Calculated properties

Compound  Symmetry  System  Theory  Remark  Result  experiment
HfZr<sub>4</sub>N  No. 2  -  PET-OMAD-S (machine-learned potential)  -  lowest optical phonon at the zone centre (negative if imaginary) 76.18 cm⁻¹  -
SrRhAuGa<sub>2</sub>  No. 129  neutral gallium antisite on the strontium site (Ga<sub>Sr</sub>), pure-element reservoirs, 30-atom supercell  r2SCAN+SOC  doubtful: it includes the strain energy of another functional's geometry  defect formation energy 2.79 eV  -
TiTaRuAl<sub>5</sub>  No. 123  -  TPSS  -  density of states within about 0.4 eV of the Fermi level 0.641 states/eV per atom  -
BaCa<sub>2</sub>Mg<sub>9</sub>  No. 166  -  MACE-MPA-0 (machine-learned potential)  -  elastic constant C44 17.25 GPa; Poisson's ratio (Hill average) 0.246  -
MgZr<sub>2</sub>Ir<sub>3</sub>  No. 123  platinum-on-iridium substitution (Pt<sub>Ir</sub>) (next to 6 Ir, 4 Mg and 4 Zr), sublattice concentration 1/12  TM  -  density of states within about 0.4 eV of the Fermi level 0.537 states/eV per atom  -
TiV2MoN4  P3m1  -  mBEEF  -  density of states within about 0.4 eV of the Fermi level 0.405 states/eV per atom  -
Hg<sub>3</sub>ZnTe<sub>4</sub>  No. 121  (100) face, 12.8 Å slab  r2SCAN  -  ionization energy 5.36 eV  -
Ir<sub>2</sub>ZnAl  No. 225  (110) face, 10.6 Å slab  HSE06  -  work function 4.86 eV  -
Rb<sub>2</sub>MgFeH<sub>6</sub>  No. 164  (11-20) face, 6.0 Å slab  HSE12s  -  ionization energy 4.27 eV  -
Ga<sub>2</sub>PSb  No. 1  indium-on-gallium substitution (In<sub>Ga</sub>) (site 4 of 6), sublattice concentration 1/12  r2SCAN  -  substitution energy 0.29 eV  -
melilite-type Be<sub>2</sub>Nd<sub>2</sub>SiO<sub>7</sub>  -  -  HISS  -  net moment 0.50 μB/atom  saturation moment per atom 0.2033 μB (2 K, field-saturated magnetisation at 12 T)
AuGaTe<sub>2</sub>  No. 72  -  PET-OMAD-S+D3(BJ) (machine-learned potential)  doubtful: it relaxed to a cell whose proportions differ from the given one's by over 8%  energy of formation -0.11 eV/atom  -
Al<sub>4</sub>P<sub>2</sub>AsSb  No. 156  (11-20) face, 4.0 Å slab  PBEsol  -  surface energy 0.61 J/m2  -
Na6WP4  P63mc  As substituting for P (7-fold site), 1 in 16  r2SCAN+D3(BJ)-ATM  doubtful: it includes the strain energy of another functional's geometry  substitution energy 0.07 eV  -
PbNbO<sub>3</sub>  No. 221  indium-on-lead substitution (In<sub>Pb</sub>), 14.3% In-doped  MS0  -  density of states within about 0.4 eV of the Fermi level 0.334 states/eV per atom  -
BaNi<sub>4</sub>O<sub>8</sub>  No. 166  -  GAM  -  density of states within about 0.4 eV of the Fermi level 0.587 states/eV per atom; spin polarisation near the Fermi level 16.97 %; largest spin moment on one atom 1.381 μB  -
H<sub>2</sub>InPO<sub>5</sub>  No. 2  neutral oxygen vacancy (V<sub>O</sub>) (site 5 of 5), 36-atom supercell  r2SCAN  -  calculated widest gap near the Fermi level 3.947 eV; calculated gap between filled and empty levels 3.947 eV  -
Y<sub>8</sub>IrZn<sub>2</sub>  No. 12  (110) face, 9.6 Å slab  N12  doubtful: it includes the strain energy of another functional's geometry  surface energy 1.20 J/m2  -
wolframite-type MgWO<sub>4</sub>  -  -  HSE06  -  volume 10.9 Å³/atom  volume 10.98 Å³/atom (diffraction)
La<sub>2</sub>Rh<sub>3</sub>CuGa<sub>4</sub>  No. 115  -  TASK  -  density of states within about 0.4 eV of the Fermi level 0.625 states/eV per atom  -
Bi<sub>2</sub>SSe<sub>2</sub>  -  neutral selenium vacancy (V<sub>Se</sub>) (6-fold site) in a sheet, 35-atom supercell  HISS  doubtful  electron affinity 5.17 eV  -
Li3Lu3Se5S  Cm  -  PBEsol  -  mean electronic relative permittivity 7.095; long-wavelength refractive index (mean over directions) 2.664  -
TaGaOBr<sub>2</sub>Cl<sub>2</sub>  No. 1  -  rev-vdW-DF2  -  volume 24.7 Å³/atom  -
CuSnSb  F-43m  Cd substituting for Cu, 1 in 8  WC  doubtful: it includes the strain energy of another functional's geometry  substitution energy 0.43 eV  -